Computed values

- CSi7 (space group R3m): Tersoff (force field) volume per atom 17 Å^3/atom
- Ga3As2Sb (space group Imm2): PBE volume per atom 26 Å^3/atom
- zirconium titanate (space group Pc): CHGNet 0.3.0 (machine-learned potential) volume per atom 11 Å^3/atom
- LiGeNbO5 (space group Pnma): PBE volume per atom 13 Å^3/atom; vs experimental value: volume = 12.18 Å³/atom (diffraction)
- Bi2Ag4Ca (space group R-3m): PBE volume per atom 24 Å^3/atom
- lithium fluoride (space group Fm-3m): PBEsol volume per atom 8 Å^3/atom; vs experimental value: volume = 8.17 Å³/atom (diffraction)
- cristobalite-type germanium dioxide (space group P41212): MACE-MPA-0 (machine-learned potential) volume per atom 16 Å^3/atom; vs experimental value: GeO2 (P42/mnm): volume = 9.22 Å³/atom (diffraction)
- alpha-chromium: WC (remark: doubtful) volume per atom 11 Å^3/atom; vs experimental value: volume = 11.99 Å³/atom (diffraction)
- zinc-blende ZrC (space group F-43m): PET-OMAD-S (machine-learned potential) volume per atom 16 Å^3/atom; vs experimental value: ZrC (Fm-3m): volume = 12.98 Å³/atom (298 K, diffraction)
- Ba3HfTi2O9 (space group P-3m1): PBE volume per atom 14 Å^3/atom
- TaNbO4 (space group Pmmm): CHGNet 0.3.0 (machine-learned potential) volume per atom 12 Å^3/atom
- In3Ga2Al3P3N5 (space group Cm): PBEsol volume per atom 16 Å^3/atom
- InGa3PBi2Sb (space group Cm): PBE volume per atom 31 Å^3/atom
- AlGa3P3As (space group R3m): PBEsol volume per atom 21 Å^3/atom
- Bi2Pt2GdLa (space group P-4m2): SevenNet-0+D3(BJ) (machine-learned potential) volume per atom 26 Å^3/atom
- Ta3HfSe5O3 (space group Pmm2): MACE-MPA-0 (machine-learned potential) volume per atom 20 Å^3/atom